Task: estimate the DFT-PBE result for CsCl-type LaZn (Pm-3m).
Answer: unit-cell edge length a 3.763 angstrom
Experimentally, it has a = 3.76 Å (B2).

Task: estimate the DFT-PBE result for a (11$\bar{2}$0)-oriented film of InGaPAs (about 8 Å thick (on the ordered crystal's own axes), with Sb for the outermost As).
Answer: CBM depth below vacuum 3.70 eV

Q: What does WC give for the (10$\bar{1}$0) surface plane of MnBi (manganese bismuth) (No. 194) (14.6 Å film)?
A: The electronic DOS in a window of about ±0.2 eV centered on the Fermi energy is 0.491 states/eV per atom, the spin polarization around the Fermi energy is 0.16 % and the max. atomic spin moment m$_{s}$ is 3.545 μ_B.

Q: What does DFT-PBEsol give for the (010) surface of HfPtSi (Pnma) (7.7 Å film)?
A: The WF is 4.63 eV.

Q: What does DFT (r2SCAN) give for a neutral titanium vacancy (site 1 of 2) in Ti$_{5}$SiN$_{8}$ (No. 82) (28-atom cell, from the pure elements)?
A: The E$_{f}$ is 11.28 eV.

Task: estimate the DFT (LDA) result for a (001)-oriented film of AuGa (about 13 Å thick, with Sn for the outermost Ga).
Answer: calculated electronic band gap 0.00 eV

Q: What does vdW-DF-cx give for a nanosheet of HfSeS (remark: doubtful: it includes the strain energy of another functional's geometry)?
A: The ΔE$_{f}$ is -1.47 eV atom⁻¹.

Q: What does rev-vdW-DF2 give for a neutral Si vacancy (site 1 of 5) in CSi5 (P3m1) (24-atom cell) (remark: doubtful)?
A: The electronic DOS in a window of about ±0.4 eV centered on the Fermi energy is 0.204 states/eV per atom.

Q: What does DFT-PBE give for neutral fluorine at an interstitial site in In$_{2}$AlN$_{3}$ (No. 156) (36-atom cell) (remark: doubtful: the moment doesn't fit the electron count, so bands are partly filled on this k-mesh)?
A: The total magnetic moment per cell is 0.750 μ_B and the max. atomic spin moment m$_{s}$ is 0.323 μ_B.

Task: estimate the DFT-PBE result for ZrHf$_{2}$TaNbN$_{5}$ (No. 44).
Answer: crystal density 11.51 g/cc, avg. NN distance r$_{NN}$ 2.234 angstrom, unit-cell edge length a 3.185 angstrom, length of lattice vector b 4.505 angstrom, unit-cell edge length c 15.92 angstrom and mean interatomic distance between niobium and its 6 nearest neighbouring atoms 2.249 angstrom

Task: estimate the PBE+D3(BJ) result for Al$_{3}$In$_{3}$P$_{5}$As (No. 1).
Answer: hole effective mass (harmonic mean over directions) 0.301 m_e

Q: What does SevenNet-0 (machine-learned potential) give for YTaO$_{4}$ (yttrium tantalate) (No. 4)?
A: The V/N is 12.3 Å3/atom.
When YTaO4 (P2/c) is measured, the volume is 12.22 Å³/atom (diffraction).

Q: What does MACE-MPA-0 (machine-learned potential) give for Al$_{2}$NP (No. 156)?
A: The Voigt–Reuss–Hill shear modulus is 54.37 GPa, the modulus of elasticity (Hill average) is 141.4 GPa, the C$_{11}$ is 175.1 GPa, the C$_{12}$ is 84.07 GPa, the C$_{13}$ is 74.48 GPa and the C$_{33}$ is 255.9 GPa.

Q: What does DFT (LDA) give for CoNiSi2 (Pmm2)?
A: The electronic DOS in a window of about ±0.2 eV centered on the Fermi energy is 0.422 states/eV per atom, the average v$_{F}$ is 3.551 10⁵ m/s, the spin polarization around the Fermi energy is -23.91 % and the max. atomic spin moment m$_{s}$ is 0.278 μ_B.

Task: estimate the MACE-MPA-0 (machine-learned potential) result for PtPd$_{2}$Hg (No. 12) (remark: without LO-TO splitting).
Answer: highest optical phonon frequency at Γ 178 cm⁻¹

Q: What does DFT-PBEsol give for a neutral silver-on-aluminum antisite defect in AgCuAl (No. 156) (27-atom cell) (remark: doubtful)?
A: The electronic DOS in a window of about ±0.4 eV centered on the Fermi energy is 0.336 states/eV per atom.

Q: What does r²SCAN+D3(BJ) give for a neutral carbon vacancy in ZnCdC$_{2}$O$_{6}$ (No. 148) (40-atom cell)?
A: The total magnetic moment per cell is 4 μ_B and the max. atomic spin moment m$_{s}$ is 1.122 μ_B.

Task: estimate the HSE06@PBE result for the (010) surface of Zn4SSeTe2 (Cm) (10.4 Å film).
Answer: calculated direct band gap 2.589 eV

Task: estimate the DFT (LDA) result for alpha-GeSe (Pnma).
Answer: V/N 21.8 Å3/atom
In experiments on it, the volume is 22.91 Å³/atom (diffraction).

Q: What does DFT (r2SCAN) give for a neutral Al vacancy (next to 4 P) in Al3P2As (P3m1) (24-atom cell) (remark: doubtful: the moment doesn't fit the electron count, so bands are partly filled on this k-mesh)?
A: The total magnetic moment per cell is 1.222 μ_B and the max. atomic spin moment m$_{s}$ is 0.326 μ_B.

Task: estimate the SevenNet-0+D3(BJ) (machine-learned potential) result for Y$_{2}$Sc$_{3}$AlN$_{6}$ (No. 156).
Answer: Voigt–Reuss–Hill shear modulus 95.43 GPa, modulus of elasticity (Hill average) 247.6 GPa, C$_{11}$ 317.6 GPa, C$_{12}$ 151.4 GPa, C$_{13}$ 133.7 GPa and C$_{33}$ 358.2 GPa

Task: estimate the DFT (r2SCAN) result for a (100) film of Pd2PtCo3O6 (about 13 Å thick (on the ordered crystal's own axes), with S for the outermost O).
Answer: electronic DOS in a window of about ±0.2 eV centered on the Fermi energy 0.227 states/eV per atom

Q: What does DFT (r2SCAN) give for MgCr$_{2}$O$_{4}$ (magnesium chromite) (No. 227) (remark: not the ground state)?
A: The conduction-band effective mass is 1.03 m_e.

Task: estimate the WC result for LiMgAs (No. 216).
Answer: calculated electronic band gap 1.26 eV